We ran BEEF-vdW, on RPBE's structures on the (110) surface of Mn3Fe (Pmmm) (remark: relaxed again into space group P4/mmm) and found that its adsorption energy ΔE_H calculated with the BEEF-vdW functional is -0.44 eV, its adsorption energy ΔE_N calculated with the BEEF-vdW functional is -1.10 eV and its E<sub>ads</sub>(H) − E<sub>ads</sub>(N) (BEEF-vdW) is 0.66 eV. When fergusonite yttrium orthoniobate (C2/c, no. 15) is calculated with HSE06, the computed minimum direct band gap is 5.38 eV. Experimentally, it has a band gap of 4.55 eV (monoclinic fergusonite, powder, UV-vis diffuse reflectance). When CoCuLi<sub>2</sub>O<sub>4</sub> (Imma, no. 74) is calculated with r2SCAN, the elastic shear modulus is 92 GPa and the elastic modulus (E) is 229 GPa. We ran r²SCAN+rVV10 on tetradymite-type Hf<sub>2</sub>PTe<sub>2</sub> (R-3m, no. 166) and found that its magnetic moment per atom is 0.00 μB per atom. We ran r2SCAN on Cu<sub>5</sub>Ni (Cmmm, no. 65) and found that its volume is 11.2 Å³/atom. When samarium orthotantalate (C2/c, no. 15) is calculated with r2SCAN, the volume is 12.9 Å³/atom. We ran r2SCAN on InGa2AlO6 (Pna21) and found that its volume is 10.7 Å³/atom. We ran r²SCAN+rVV10 on the (310) surface of In<sub>2</sub>Ni<sub>2</sub>La (C2/m, no. 12) (nonmagnetic calculation) and found that its surface energy σ is 1.15 J/m^2. When AlFeTeO<sub>6</sub> (P-31c, no. 163) is calculated with HSE06, the volume is 10.2 Å³/atom. When aluminium sulphide (R-3m, no. 166) is calculated with HSE06, the computed minimum direct band gap is 2.71 eV. When Al2S3 (α, P61) is measured, the band gap is 4.1 eV (300 K). When the (210) surface of AlRhSc (Pnma, no. 62) is calculated with r2SCAN, the surface energy σ is 1.50 J/m^2. We ran r²SCAN+rVV10 on Sr<sub>2</sub>BaI<sub>6</sub> (C2/c, no. 15) and found that its stabilization energy due to electron self-trapping is 0.20 eV and its electron polaron level below the CBM is 0.93 eV.